First-principles data

At the r2SCAN meta-GGA level, the (100) LaIrPdGa₂ surface (P4/nmm, no. 129) (thickness t = 4.3 Å) shows a mean distance to the nearest neighbour of 2.583 Å, a distance between the film's outermost nuclei of 3.048 Å and a shortest distance between two atoms of 2.491 Å.

According to r2SCAN meta-GGA, the (110) surface of NbV4W5 (P4/mmm) (6.5 Å film) has a surface energy of 3.14 J/m2.

At the DFT (PBEsol) level, Fe6Ga2Al (C2/m) shows a density of states within about 0.2 eV of the Fermi level of 0.647 states/eV per atom, a spin polarisation near the Fermi level of -34.34 %, a shear modulus (Hill average) of 46.41 GPa, a Young's modulus (Hill average) of 127.5 GPa, a largest spin moment on one atom of 2.302 μB and a Poisson's ratio (Hill average) of 0.373.

According to HSE06 hybrid DFT, the (101̄1) Ba₃Sr₂In₄ surface (P3̄m1, no. 164) (thickness t = 13.8 Å) has a work function of 2.31 eV.

At the r2SCAN meta-GGA level, LiCd₃Ti₄Al₄Ga₄ (Fmm2, no. 42) shows a density of states within about 0.4 eV of the Fermi level of 0.346 states/eV per atom and an energy of mixing from CdTiAlGa and LiTiAlGa in the Pmm2 structure of 2.868 meV/atom.

At the AM05 level, a neutral sulfur-site vacancy (3-fold site) in Na₂NbVS₄ (P6̄m2, no. 187) (32-site supercell, all Δμ = 0 relative to the elemental phases) (remark: doubtful: it includes the strain energy of another functional's geometry) shows a formation energy of 3.95 eV.

At the r2SCAN meta-GGA level, neutral carbon in an interstitial position in Ti₃B₂ (P4/mbm, no. 127) (calculated in a cell of 30 atoms) shows a largest shift of a host atom of 0.294 Å.

According to DFT (PBEsol), ruthenium at the vanadium position in A15 V₃Pd (Pm3̄n, no. 223) (1-in-24 replacement) has a substitution energy of -0.16 eV.

At the r2SCAN+D3(BJ)-ATM level, scandium at the calcium position (site 1 of 3) in CaSiO₃-walstromite (1-in-6 replacement) shows a net spin moment of the cell of 0.936 μB and a largest spin moment on one atom of 0.595 μB.

According to BEEF-vdW, ordered In₀.₂₅Al₀.₇₅P₀.₇₅As₀.₂₅ (P1, no. 1) has a theoretical widest gap near the Fermi level of 1.690 eV and a theoretical gap between filled and empty levels of 1.690 eV.

At the DFT (PBEsol) level, tantalum at the bismuth position in Bi₂O₂Te (I4/mmm, no. 139) (1-in-10 replacement) shows a substitution energy of -1.18 eV.

According to r2SCAN+SOC, the (112̄0) Ta₂NbCN₂ surface (P3m1, no. 156) (thickness t = 5.9 Å) (remark: doubtful: it includes the strain energy of another functional's geometry) has a surface energy of 3.06 J/m2.

At the MS1 level, a neutral oxygen-site vacancy in Pd₆BiO₈ (Fm3̄m, no. 225) (calculated in a cell of 30 atoms) shows a density of states within about 0.4 eV of the Fermi level of 0.268 states/eV per atom.

At the HSE06 hybrid DFT level, the (11-20) surface of La6RhCo2 (P-31m) (13.9 Å film) (remark: doubtful: it includes the strain energy of another functional's geometry) shows a surface energy of 0.85 J/m2.

At the DFT (PBEsol) level, neutral helium in an interstitial position in Cu₂HfAs₂ (P3̄m1, no. 164) (30-site supercell, all Δμ = 0 relative to the elemental phases) shows a formation energy of 1.11 eV.

According to r2SCAN meta-GGA, Cu substituting for Au (next to 7 Au and 3 In) in Au7In3 (P-3c1) (1 in 42) has a density of states within about 0.4 eV of the Fermi level of 0.238 states/eV per atom.

At the r2SCAN meta-GGA level, a neutral rubidium-site vacancy in Rb₂MnF₅ (P4/mmm, no. 123) (32-site supercell, all Δμ = 0 relative to the elemental phases) shows a formation energy of 4.57 eV.

At the HISS level, the (100) Ba₂Y₂Ge₂O surface (I4/mmm, no. 139) (thickness t = 4.6 Å) shows a theoretical smallest direct gap of 0.158 eV.

According to r2SCAN meta-GGA, La4Ir4Zn3Pd (P2/m) has a mean distance from Pd to its 6 nearest neighbours of 2.748 Å and a mean distance from Zn to its 6 nearest neighbours of 2.665 Å.

At the DFT-LDA level, NbCoPb (F4̄3m, no. 216) shows a shear modulus (Hill average) of 69.93 GPa, a Young's modulus (Hill average) of 184.2 GPa, an elastic constant C11 of 301.2 GPa, an elastic constant C12 of 101.2 GPa, an elastic constant C44 of 54.85 GPa and a Poisson's ratio (Hill average) of 0.317.

At the HISS level, strontium at the yttrium position in M'-YTaO₄ (P2/c, no. 13) (1-in-4 replacement) shows a theoretical widest gap near the Fermi level of 5.623 eV, a theoretical gap between filled and empty levels of 0.000 eV, a net spin moment of the cell of 1 μB and a largest spin moment on one atom of 0.248 μB. When YTaO4 (P2/c) is measured, the optical gap is 5.1 eV (at an unstated temperature, from absorption and luminescence, on a powder).

At the DFT-LDA level, MgCd₂SSe₂ (Immm, no. 71) (remark: doubtful: the gap is so narrow that the bands may be crossed or inverted) shows a theoretical band gap of 0.09 eV.

At the vdW-DF2 level, magnesium at the aluminum position in Ta₃AlC₂ (P6₃/mmc, no. 194) (doped with 12.5% magnesium) shows a density of states within about 0.4 eV of the Fermi level of 0.248 states/eV per atom.

At the HSE06 hybrid DFT level, the (100) surface of Hf2Ti2BiSb (I4mm) (5.9 Å film) (remark: doubtful: the cells may differ in a second way, such as a distortion that only some of them made, so their differences needn't come from the stated change) shows a work function of 3.92 eV.